DFT results

formula & space group & case & method & remark & result & measured \\
\hline
CsInSe3(100) & P21/c, monoclinic & 8.0 Å thin film & HSE06@PBE & - & electron affinity 2.56 eV & - \\
GeSi3(11-20) & P3m1, trigonal & slab thickness 3.9 Å, H-passivated & PBEsol & - & ionization potential 5.56 eV & - \\
HfZrMo4 & F-43m, cubic & vanadium on the Zr site, 1-in-4 replacement & PBEsol & - & substitution energy 1.57 eV & - \\
cubic LaH3(110) & - & 9.8 Å thin film & LDA & - & electron affinity 2.10 eV & - \\
CsCl-type RuAl & - & - & r2SCAN & - & density of states within about 0.4 eV of the Fermi level 0.719 states/eV per atom; shear modulus (Hill average) 117.2 GPa; Young's modulus (Hill average) 298.9 GPa; elastic constant C11 346.8 GPa; elastic constant C12 158.7 GPa; elastic constant C44 135.8 GPa & shear modulus = 106 GPa (polycrystal, experimental column of Table 8), Young's modulus = 271 GPa (polycrystal, experimental column of Table 8) \\
CeSn3 & - & (111) film, about 8 Å thick, with Y for the outermost Ce & PBE & - & computed band gap 0.00 eV & - \\
Ta2NbN3 & P-6m2, hexagonal & neutral Nb_Ta defect, 24-atom host supercell & vdW-DF-cx & - & density of states within about 0.4 eV of the Fermi level 0.088 states/eV per atom & - \\
chalcopyrite AgInSe2 & I-42d & neutral In vacancy, 32-atom cell & r2SCAN & - & mean outward shift of the defect site's first shell of neighbours -0.157 Å; largest shift of a host atom 0.235 Å & - \\
1T-PtSe2 & - & isolated sheet, N = 3 layers & MS2 & - & electron affinity 4.74 eV & - \\
MgSiAs2 & P3m1 & (11-20) surface, 8.0 Å film & PBEsol & - & electron affinity 4.32 eV & - \\
CrB-type BaPb & Cmcm & (001) surface, 14.4 Å film & AM05 & - & work function 2.41 eV & - \\
HfTi3Si8 & C222, orthorhombic & - & r²SCAN+SOC & - & density of states within about 0.4 eV of the Fermi level 0.339 states/eV per atom & - \\
NbP & I41md, tetragonal & Se_P defect, 1-in-18 replacement & PBEsol & - & lattice constant a 3.319 Å; lattice constant c 11.37 Å; mean distance from the doped site to its 6 nearest neighbours 2.571 Å; change in volume per atom 0.631 % & - \\
Al5P4As(100) & I-4, tetragonal & 17.6 Å thin film & LDA & - & ionization potential 5.11 eV & - \\
Pb2SeTe(11-20) & R-3m, rhombohedral & 9.0 Å thin film & HSE06@PBE & - & electron affinity 3.60 eV & - \\
La3Y3Nb2O14 & C2, monoclinic & - & WC & doubtful: it includes the strain energy of another functional's geometry & formation energy -3.45 eV per atom & - \\
Al2TaNbO8 & Pnc2, orthorhombic & neutral V_Ta defect, 48-atom host supercell & PBE & - & net spin moment of the cell 5 μB; largest spin moment on one atom 0.764 μB & - \\
Mg5ZnO6 & C2/m, monoclinic & neutral V_Mg defect (site 3 of 3), vs. pure elements, 24 atoms/cell & rSCAN & doubtful: it includes the strain energy of another functional's geometry & formation energy 9.00 eV & - \\
FeSnAs(100) & Pmn21, orthorhombic & 6.0 Å thin film & revPBE & doubtful & density of states within about 0.2 eV of the Fermi level 1.161 states/eV per atom & - \\
HfZrO4 & P21/m, monoclinic & neutral V_Hf defect, vs. pure elements, 24 atoms/cell & PBEsol & - & formation energy 16.62 eV & - \\
GaAl3As4 & P1, triclinic & neutral V_Ga defect, 32-atom host supercell & PBEsol & - & mean outward shift of the defect site's first shell of neighbours -0.242 Å; largest shift of a host atom 0.267 Å & - \\
TiWAl6 & C2/m, monoclinic & neutral V_Al defect (next to 8 Al, 3 Ti and 1 W), 24-atom host supercell & PBEsol & - & density of states within about 0.4 eV of the Fermi level 0.404 states/eV per atom & - \\
Cs2LiAgCl4 & P4mm, tetragonal & - & PBEsol & doubtful: the cell and its end members may not have kept one structure & energy of mixing from CsAgCl2 and CsLiCl2 in the P4/nmm structure 3.687 meV/atom & - \\
CuSe2 & Pnnm & (100) surface, 15.0 Å film & rVV10 & - & work function 5.11 eV & - \\
Hg3ZnSe2Te2 & Cm, monoclinic & - & LDA & - & formation energy -0.23 eV per atom & - \\
FePtNi6 & P4/mmm, tetragonal & Au_Ni defect (next to 8 Ni and 4 Pt), x_Au = 4.17% & PBEsol & - & lattice constant a 3.591 Å; lattice constant c 7.046 Å; mean distance from the doped site to its 12 nearest neighbours 2.620 Å; change in volume per atom 2.045 % & - \\
KMgAs & P63mc & (11-20) surface, 6.7 Å film & revPBE+D3 & - & electron affinity 2.44 eV & - \\
Ti3Ag(111) & Pm-3m, cubic & 9.3 Å thin film & EAM (force field) & - & surface energy 1.19 J/m² & - \\
Ti6GaAl5(001) & C2/m, monoclinic & 11.8 Å thin film & PBEsol & - & mean distance to the nearest neighbour 2.764 Å; distance between the film's outermost nuclei 9.850 Å; shortest distance between two atoms 2.751 Å & - \\
Mg5Pb & R32 & neutral Pb vacancy, 24-atom cell & TPSS & doubtful & density of states within about 0.4 eV of the Fermi level 0.445 states/eV per atom & - \\
FeNi2 & I4/mmm, tetragonal & - & SevenNet-l3i5 (machine-learned potential) & - & volume 11.4 Å³ per atom & - \\
L12 Fe3Pt & - & - & PBE & - & lattice constant a 3.737 Å; density 11.54 g/cm³; mean distance to the nearest neighbour 2.642 Å; shortest distance between two atoms 2.642 Å & a = 3.727 Å \\